Q: What does r²SCAN give for SrCaCo4Ge4 in #65?
A: The formation energy is -0.38 eV/atom.

Q: What does BLYP give for TaTiSi in P-62m?
A: The formation energy is -0.45 eV/atom.

Task: estimate the SevenNet-0 (machine-learned potential) result for Sr5Sb2OTe in #123.
Answer: formation energy -1.61 eV/atom

Task: estimate the GGA-PBEsol result for Si3Sb4 in Fd-3m.
Answer: formation energy 0.35 eV/atom

Task: estimate the SCAN result for ScNbS4 in #12 (remark: doubtful: it includes the strain energy of another functional's geometry).
Answer: formation energy -1.35 eV/atom

Task: estimate the rSCAN result for MgPd3Co2 in P-3m1 (remark: doubtful: it includes the strain energy of another functional's geometry).
Answer: formation energy -0.15 eV/atom

As measured, HfAl (Cmcm) has a formation enthalpy of -79.79 kJ/mol, or -0.4135 eV/atom (direct synthesis calorimetry).
Q: What does WC give for CrB-type HfAl in #63 (remark: doubtful: it includes the strain energy of another functional's geometry)?
A: The formation energy is -0.40 eV/atom.

Task: estimate the r²SCAN result for CsNaS in #194.
Answer: formation energy -1.22 eV/atom

Q: What does r²SCAN give for MgCd3S2Se2 in Pm?
A: The formation energy is -0.97 eV/atom.

Task: estimate the MS2 result for Ag3PSe4 in #215.
Answer: formation energy 0.04 eV/atom

Q: What does PET-OMat-S (machine-learned potential) give for W3ZrTi2N6 in #123?
A: The formation energy is -0.78 eV/atom.

Q: What does GGA-PBEsol give for Mo3As in #223?
A: The formation energy is -0.06 eV/atom.

Q: What does GAM give for Pd2Ga2Al in P-3m1?
A: The formation energy is -0.51 eV/atom.

Task: estimate the SOGGA11 result for LiSrBi in #194.
Answer: formation energy -1.03 eV/atom

Q: What does r²SCAN give for BaSbO2Cl in #63?
A: The formation energy is -2.33 eV/atom.

Q: What does WC give for Au2HgGeS2Te2 in #42 (remark: doubtful: it includes the strain energy of another functional's geometry)?
A: The formation energy is -0.04 eV/atom.

Q: What does SOGGA11 give for YNbO4 in #13?
A: The formation energy is -2.82 eV/atom.

Q: What does DFT-LDA give for TiCu3S4 in #215?
A: The formation energy is -0.73 eV/atom.

Q: What does r2SCAN+SOC give for Ti2Ta in #63?
A: The formation energy is 0.09 eV/atom.

Task: estimate the AM05 result for Zr3Ta6B2C in #12 (remark: doubtful: it includes the strain energy of another functional's geometry).
Answer: formation energy -0.25 eV/atom

Q: What does DFT-LDA give for Ta4WN5 in #187?
A: The formation energy is -1.35 eV/atom.

Q: What does r²SCAN give for Ti2TaZn in #123?
A: The formation energy is -0.08 eV/atom.

Task: estimate the SevenNet-l3i5 (machine-learned potential) result for TiGa2Al in #119.
Answer: formation energy -0.44 eV/atom

Q: What does r2SCAN-L give for InGa2BP4 in R3m (remark: doubtful: it includes the strain energy of another functional's geometry)?
A: The formation energy is -0.20 eV/atom.

Task: estimate the GGA-PBEsol result for TaIrCu in Imm2.
Answer: formation energy -0.35 eV/atom

Q: What does rev-vdW-DF2 give for Pb2Sn2HgSe5 in #8?
A: The formation energy is -0.45 eV/atom.

Q: What does r2SCAN+D3(BJ) give for Sr2LaNbO6 in #87?
A: The formation energy is -3.29 eV/atom.

Task: estimate the MACE-MPA-0 (machine-learned potential) result for VTi2W3 in #123.
Answer: formation energy 0.03 eV/atom

Q: What does DFT-LDA give for CaMgLi in #107?
A: The formation energy is -0.05 eV/atom.

Task: estimate the r²SCAN result for Cs4OBrI in #107.
Answer: formation energy -1.64 eV/atom

Q: What does DFT-LDA give for Ti6GaSi in #200?
A: The formation energy is -0.45 eV/atom.

Task: estimate the optB88-vdW result for Sr2CN2F2 in #164.
Answer: formation energy -2.57 eV/atom